Computed values

[DFT-HSE06] MgPd₉Cu₂ intermetallic (space group P4/mmm): density of states N(E) averaged over approximately EF ± 0.4 eV = 0.645 states/eV per atom
[DFT-HSE06] strontium calcium iridium silicide (SrCaIr₂Si₂) (space group P4mm), neutral Si-site vacancy (site 1 of 2), 24-atom cell: density of states N(E) averaged over approximately EF ± 0.4 eV = 0.391 states/eV per atom
[DD-r2SCANH] delafossite CuAlO2 (space group R-3m), Ta substituting for Cu, 25% Ta: total magnetic moment per cell = 1.998 Bohr magnetons, highest spin moment of any atom = 1.052 Bohr magnetons
[DFT-r2SCAN] CaAuBi intermetallic (space group F4̄3m): volume = 27.5 Å³ per atom [observed: volume 26.80 Å³/atom (diffraction)]
[DFT-HSE06] Ba2Pd3Ga4Sn (space group C222), Zn substituting for Ga (site 1 of 3), 1 in 12 (remark: doubtful: a reported test of magnetic order or of stability may not show what is said of it): density of states N(E) averaged over approximately EF ± 0.4 eV = 0.420 states/eV per atom
[DFT-r2SCAN] Cu4MnSe4 (space group I-42m), (001) surface, 5.6 Å film: density of states N(E) averaged over approximately EF ± 0.2 eV = 0.557 states/eV per atom, degree of spin polarisation around EF = 75.79 %, highest spin moment of any atom = 3.817 Bohr magnetons
[DFT (LDA)] calcium copper zinc silicide (Ca₂Cu₄ZnSi₃) (space group P4̄m2): density of states N(E) averaged over approximately EF ± 0.4 eV = 0.395 states/eV per atom
[DFT (LDA)] hafnium titanium oxide (Hf₂TiO₆) (space group P4₂/mnm), (001) surface, 14.0 Å film: CBM depth below vacuum = 2.41 eV